## Na3KTe2 in P-4m2
GGA-PBEsol results
effective mass of electrons: 0.23 m₀

## AgNaF2 in P63/mmc
vdW-DF results
K0: 47 GPa

## Mg6CaBa2Sb6 in P-31m
GGA-PBEsol results
ΔEf: -0.7 eV atom⁻¹

## KScSe2 in R-3m, on the lattice of KScS2
GGA-PBEsol results
min. optical phonon freq. at Γ (imag. as negative): 144.8 cm⁻¹
mean high-frequency relative permittivity: 7.369
long-wavelength refractive index n∞ averaged over polarisation directions: 2.715
signed birefringence (nε − nω): -0.564

## Ta4SiC2Sb in P-6m2
SevenNet-l3i5 (machine-learned potential) results
ΔEf: -0.5 eV atom⁻¹

## YV2Ge2 in I4/mmm
r²SCAN results
remark: doubtful
c-axis unscreened plasma energy: 1.055 eV

## Ca5As8 in C2/m
GGA-PBEsol results
transverse wave speed cT in a polycrystalline solid: 2.747 km/s
Debye temperature from elastic wave velocities: 311.2 K

## CrB-type NbB in Cmcm, -0.8% biaxial strain in the (001) plane
SevenNet-0 (machine-learned potential) results
energy relative to the unstrained structure: 1.627 meV/atom
direction-averaged in-plane stress σip (positive for tension): -2.821 GPa

## InAl3P2Sb2 in Cmm2
PET-MAD-S 1.6 (machine-learned potential) results
ΔEf: -0.4 eV atom⁻¹

## TlCuSe in P4/nmm
MS2 results
computed bandgap energy: 0.0 eV
lab value: TlCuSe (P4/nmm): band gap 0.56 eV (polycrystal, doped, Arrhenius fit of Hall carrier density)

## bismuth dioxide in C2/c, uniaxial strain ε = -2.4% along [100]
HSE results
remark: doubtful: this method may have relaxed the cell to another structure than the given one
computed minimum vertical band gap: 2.720 eV
lab value: unstrained BiO2 (monoclinic, C2/c): optical gap 2.0 eV (powder, UV-Vis diffuse reflectance)

## Sc4PdAg3 in P4/mmm
GGA-PBEsol results
D(E) averaged from about 0.2 eV below to about 0.2 eV above EF: 0.831 states/eV per atom
arithmetic mean of the Voigt and Reuss shear moduli: 31.14 GPa
VRH-averaged elastic modulus E: 84.52 GPa
elastic stiffness constant C11: 124.9 GPa
elastic stiffness constant C12: 85.32 GPa
elastic stiffness constant C13: 87.39 GPa

## W5ZrN6 in P-3m1
GGA-PBEsol results
remark: doubtful: the cell is unstable against strain in DFT
elastic stiffness constant C11: 309.9 GPa
elastic stiffness constant C12: 466.2 GPa
elastic stiffness constant C13: 279.5 GPa
elastic stiffness constant C33: 428.0 GPa
elastic stiffness constant C44: 190.9 GPa

## Al2YN3 in Cmc21, in the unit cell of InAl2N3
HISS results
computed minimum vertical band gap: 4.598 eV

## Al3GaPSb3 in Cm
GGA-PBEsol results
polycrystalline longitudinal elastic wave velocity vl: 4.900 km/s
transverse wave speed cT in a polycrystalline solid: 2.761 km/s
Debye temperature from elastic wave velocities: 306.3 K

## BaPtSO6 in P312
r2SCAN+D3(BJ) results
harmonic mean of the directional hole effective masses: 3.037 m₀

## Tl3TeBr in C2/m, +1.5% biaxial strain in the (100) plane
DFT-LDA results
computed bandgap energy: 0.4 eV

## Mo3S3Se2Te in Cm
r2SCAN+rVV10 results
ΔEf: -0.8 eV atom⁻¹

## CuRhMo2 in P4/mmm
HSE results
remark: doubtful: it includes the strain energy of another functional's geometry
ΔEf: 0.1 eV atom⁻¹

## bismuth oxytelluride in I4/mmm
PET-OMAD-S (machine-learned potential) results
remark: without LO-TO splitting
ω_max(Γ): 376 cm⁻¹

## ScYRb2Se3S in Pm
DFT-LDA results
ΔEf: -1.8 eV atom⁻¹

## ZnFeLa2O6 in R-3, under an applied pressure of 20 GPa
r²SCAN results
remark: doubtful; without LO-TO splitting
ω_max(Γ): 754 cm⁻¹

## GaGd3O in Pm-3m, -3.6% [001] uniaxial strain, lateral dimensions fixed
r²SCAN results
remark: not the ground state
D(E) averaged from about 0.2 eV below to about 0.2 eV above EF: 0.515 states/eV per atom
spin polarisation near the Fermi level: 20.77 %
max. atomic spin moment ms: 7.099 Bohr magnetons
energy relative to the unstrained structure: 13.29 meV/atom
longitudinal stress in uniaxial tension (+) or compression (−): -6.160 GPa

## dehydroxylated pyrophyllite (Al2Si4O11), +2.25% equibiaxial strain in (001)
HSE06+D3(BJ) results
cell volume per atom: 13 A^3/atom
lab value: unstrained Al2Si4O11 (P-1): volume 13.06 Å³/atom (diffraction)

## Si3GeSn2 in P3m1, -2.25% biaxial strain in the (0001) plane, other dimensions held
r²SCAN results
energy relative to the unstrained structure: 14.73 meV/atom
direction-averaged in-plane stress σip (positive for tension): -4.290 GPa

## CrV4 in I4/m
PET-OMat-S (machine-learned potential) results
min. optical phonon freq. at Γ (imag. as negative): 174.9 cm⁻¹

## ScAcAgKSe4 in P2/m
DD-r2SCANH results
computed bandgap energy: 2.5 eV

## β-lithium aluminide in Fd-3m, +2.25% equibiaxial strain in (110)
r²SCAN results
D(E) averaged from about 0.2 eV below to about 0.2 eV above EF: 0.155 states/eV per atom
average vF: 5.466 10⁵ m/s
direction-averaged ωp: 2.671 eV
energy relative to the unstrained structure: 6.195 meV/atom
direction-averaged in-plane stress σip (positive for tension): 2.671 GPa

## SnSr4Te5 in I4/mmm, uniaxial strain ε = +0.75% along [001]
r²SCAN results
min. optical phonon freq. at Γ (imag. as negative): -74.76 cm⁻¹

## MoNb in Imma
MACE-MPA-0 (machine-learned potential) results
K0: 248 GPa

## Rh4Cr in I4/m
AM05+SOC results
computed bandgap energy: 0.0 eV

## C54 titanium digermanide in Fddd, +0.5% equibiaxial strain in (001)
r²SCAN results
cell volume per atom: 16 A^3/atom
lab value: unstrained TiGe2 (Fddd): volume 15.97 Å³/atom (diffraction)